Calculated properties

NaLuS2 (R-3m), +4.5% uniaxial strain along [1-100], other dimensions held by DFT-r2SCAN -> mean nearest-neighbour distance 2.758 Å, shortest Na–X distance (X in the first shell) 2.914 Å, first-shell Na bond distance (max.) 2.988 Å
ordered Cd0.5Zn0.5O (P3m1), +2% biaxial strain in the (0001) plane by DFT-PBEsol -> lowest zone-centre optic mode frequency (negative when imaginary) 69.82 1/cm
ordered Si0.25Ge0.75 (P-4m2) by Tersoff (force field) -> lowest zone-centre optic mode frequency (negative when imaginary) 169.1 1/cm
Hf2ZrCN2 (Imm2) by PET-OMat-S (machine-learned potential) -> cell volume per atom 12 A^3/atom
InB3N4 (Imm2) by PBE+D3(BJ) -> cell volume per atom 11 A^3/atom
InSe, two-dimensional (2D) nanosheet by DFT-PBEsol -> average in-plane Young's modulus of the sheet 49.86 N/m
ordered Mg0.2Zn0.8O (I-4) by DFT-PBEsol -> lattice constant a 7.208 Å, lattice parameter c 4.559 Å, density ρ 5.129 g/cc, mean nearest-neighbour distance 1.970 Å
Ti2TaMo3 (Cmmm), +1% biaxial strain in the (001) plane by DFT-PBEsol -> D(E) averaged from about 0.2 eV below to about 0.2 eV above EF 1.045 states/eV per atom, strain energy 2.335 meV atom⁻¹, average in-plane stress (σxx + σyy)/2 (tensile > 0) 2.581 GPa
ordered Sn0.25Ge0.75O2 (C2/m), +0.5% uniaxial strain along [001] by RPBE -> effective mass of electrons 0.24 m_0
K2PdCl4 (P4/mmm) by DFT-r2SCAN -> computed smallest valence-to-conduction band gap at the same k-point 1.806 eV; vs experiment: optical gap 1.83 eV (single crystal, 8 K, optical absorption)
LiAgSbNi3O8 (R3m) by PBE+U -> D(E) averaged from about 0.4 eV below to about 0.4 eV above EF 0.332 states/eV per atom, DOS spin polarization near EF 89.65 %, maximum local spin moment 1.478 Bohr magnetons
HfTiFe2H2 (Amm2), +0.8% biaxial strain in the (001) plane by DFT-PBE -> D(E) averaged from about 0.2 eV below to about 0.2 eV above EF 0.775 states/eV per atom, DOS spin polarization near EF -10.01 %, strain energy 1.174 meV atom⁻¹, average in-plane stress (σxx + σyy)/2 (tensile > 0) 2.285 GPa